Formula, Symmetry, Case, expt., Functional, Remark, Highest zone-center phonon [cm⁻¹]
Nb2Ru, P-3m1, at 4 GPa, -, PET-OMAD-S (machine-learned potential), without LO-TO splitting, 242
β-Si3N4, P63/m, "-2.25% uniaxial strain along [11-20], other dimensions held", unstrained Si3N4 (P63/m): highest zone-centre phonon 1047 cm⁻¹ (Raman), PBEsol, without LO-TO splitting, 1065
TlScF6, R-3, at 10 GPa, -, HISS, without LO-TO splitting, 626
NiPtCu8, P4/m, -0.8% biaxial strain in the (001) plane, -, PBEsol, without LO-TO splitting, 255
FeGaGe, F4̄3m, -, -, PBEsol, without LO-TO splitting, 224
Mo₃Al₂Cu₃, P4̄m2, -, -, PBEsol, without LO-TO splitting, 339
SnPbGe2, Pmc21, -0.8% biaxial strain in the (001) plane, -, PET-OMAD-S (machine-learned potential), without LO-TO splitting, 216
Au2CuSbSe4, I-42m, -, -, PBEsol, without LO-TO splitting, 199
Ba₂Zn₂SiPb, P6̄m2, +1.5% shear deformation between [11̄00] and [112̄0], -, r²SCAN, without LO-TO splitting, 222
RbRaF₆, Pm3̄, +2% uniaxial strain parallel to [001], -, PET-MAD-S 1.6 (machine-learned potential), "doubtful: the cells may differ in a second way, such as a distortion that only some of them made, so their differences needn't come from the stated change; without LO-TO splitting", 299
CsYIn₂I₄Br₂, P1, "ε = +2% along [001], all other strain components zero", -, PBEsol, without LO-TO splitting, 175
MgV₂O₆ (magnesium metavanadate), C2/m, -, "highest zone-centre phonon 922 cm⁻¹ (monoclinic brannerite-type, powder, 300 K, Raman)", PET-OMat-S (machine-learned potential), without LO-TO splitting, 961